PBEsol predicts that the (11-20) surface of CdZnO2 in P3m1 (10.1 Å film) has an electron affinity of 5.1 eV. PBEsol predicts that a Bi substitutional on Se (Bi_Se) (6-fold site) in a sheet of LiSbSe2 (1-in-16 replacement) (remark: doubtful) has a substitution energy of 2.1 eV. PET-OMat-S (machine-learned potential) predicts that the (101) surface of Li4WO4 in I4/m (5.9 Å film) has a surface energy of 0.4 J/m2. PBEsol predicts that a (110) film of InAs (about 11 Å thick, with N for the outermost As) has a mean distance to the nearest neighbour of 2.371 Å, a height between the outermost atoms of 7.341 Å and a distance from a replaced site to the nearest atom of the rest of the film of 2.130 Å. PET-MAD-S 1.6 (machine-learned potential) gives the ordered Ge0.5Si0.5O2 (010) surface in Cmmm, no. 65 (9.2 Å thick layer) a surface energy of 1.3 J/m2. PBE gives the CsBSe3 (001) surface in P21/c, no. 14 (11.8 Å thick layer) an ionization energy of 4.6 eV. r²SCAN predicts that a neutral S vacancy (V_S) in a sheet of SnZrS2Se2 (36-atom simulation cell) has a work function of 5.5 eV. SCAN predicts that Cr3V3Si2 in R32, no. 155 (remark: doubtful: it includes the strain energy of another functional's geometry) has an energy of mixing from V3Si and Cr3Si in the Pm-3n structure of -57.26 meV/atom. PBEsol gives TiP-type HfP in P63/mmc an energy of formation of -1.4 eV/atom. PBE predicts that the PbMgO2 (100) surface in P4/nmm, no. 129 (6.4 Å thick layer) has a mean distance to the nearest neighbour of 2.071 Å, a distance between the film's outermost nuclei of 5.608 Å and a shortest distance between two atoms of 1.895 Å. PBE gives the NiMgO2 (10-10) surface in R-3m, no. 166 (3.5 Å thick layer) a net moment of 0.5 μB/atom. Measurements on AlAs (F-43m) find a band gap of 2.2 eV (298 K). PBE0 gives cubic aluminium arsenide a calculated band gap of 3.0 eV. In experiments on Bi2Se3 (R-3m), the volume is 28.38 Å³/atom (diffraction). PBE+D3(BJ) predicts that rhombohedral Bi2Se3 in R-3m has a volume of 28 Å³/atom. In the lab, GeO2 (P3221) shows a band gap of 6.6 eV (hexagonal, quartz type). HSE06@PBE predicts that α-quartz germanium oxide in P3221, no. 154 has a calculated band gap of 5.0 eV. PBE gives a neutral C interstitial in GeSi4C in P3m1 (24-atom cell, from the pure elements) (remark: doubtful: it includes the strain energy of another functional's geometry) a defect formation energy of 2.7 eV. LDA gives a (111)-oriented film of Ir3Hf (~9 Å thick, outermost Hf replaced by Ta) a density of states within about 0.2 eV of the Fermi level of 1.027 states/eV per atom.